Computed values

Calculations on SnHfO4 (Cmmm, #65) with DFT-LDA yield a calculated band gap of 2.24 eV.
Experiment gives LaVO4 (monoclinic monazite, P21/c) a band gap of 3.5 eV (powder). With r2SCAN+rVV10, we obtain for lanthanum vanadate (LaVO4) (Pban, #50) a calculated band gap of 2.88 eV.
In experiments on unstrained Ga0.2In0.8Sb (alloy, F-43m), the band gap is 0.23 eV (polycrystal, 300 K, electrical and optical). With mBEEF, we obtain for GaIn4Sb5 (Imm2, #44) (+2.4% (001) biaxial strain, out-of-plane dimension fixed) a calculated band gap of 0.00 eV.
When unstrained PtS (tetragonal, B17, P42/mmc) is measured, the optical gap is 0.8 eV (polycrystal). With TPSSh, we obtain for PtS (P42/m) (-1.5% uniaxial strain along [110]) a calculated band gap of 0.92 eV.
In the lab, InP (F-43m) shows a band gap of 1.35 eV (cubic (-43m)). With DFT (PBEsol), we obtain for zinc-blende indium phosphide a calculated band gap of 0.57 eV.
Calculations on Ga2Ge2O7 (C2/m) with SCAN0 yield a calculated band gap of 5.56 eV.
With HISS, we obtain for Sc2RbCsO4 (P-6m2, #187) a calculated band gap of 4.80 eV.
With LAK, we obtain for MgNbGa2 (P4/mmm) a calculated band gap of 0.00 eV.
With r2SCAN meta-GGA, we obtain for Al3NPAs (P3m1, #156) (+1% (11-20) biaxial strain) a calculated band gap of 0.00 eV.
Measurements on MgGeP2 (sphalerite, F-43m) find a band gap of 2.0 eV. With DFT (PBEsol), we obtain for magnesium germanium phosphide (MgGeP2) (Pna21, #33) a calculated band gap of 1.31 eV.
With BEEF-vdW, we obtain for InCaSr2N3 (P4/mmm, #123) a calculated band gap of 0.00 eV.
In the lab, unstrained SiSe2 (phase not stated) shows a band gap of 2.4 eV. Calculations on silicon diselenide (SiSe2) (I-42d, #122) (in the unit cell of SiS2) with HSE06 hybrid DFT yield a calculated band gap of 2.51 eV.